{"formula": "zinc-blende BP", "sg": "F-43m", "case": "+2.4% uniaxial strain along [001]", "observed": "unstrained BP (F-43m): volume 11.77 Å³/atom (diffraction)", "xc": "DFT (PBEsol)", "cell volume per atom [Å³/atom]": 11.7}
{"formula": "ordered Ga0.5Al0.5N", "sg": "P4/mmm, tetragonal", "case": "-3% uniaxial deformation along [001], cell otherwise fixed", "xc": "PET-OMat-S (machine-learned potential)", "lowest optical phonon frequency at Γ (imaginary shown as negative) [cm^-1]": 214.8}
{"formula": "ordered Ta0.5Nb0.5Ag", "sg": "P4/mmm, tetragonal", "xc": "DFT (PBEsol)", "lowest optical phonon frequency at Γ (imaginary shown as negative) [cm^-1]": 93.94, "basal-plane resistivity due to electron-phonon scattering at room temperature [micro-ohm cm]": 13.41, "electron mean free path at room temperature [nm]": 4.549}
{"formula": "B2 MgAg", "case": "2.5 GPa", "observed": "MgAg (Pm-3m) at ambient pressure: band gap 0 eV (metallic, no gap)", "xc": "DFT (PBEsol)", "computed electronic band gap [eV]": 0.00}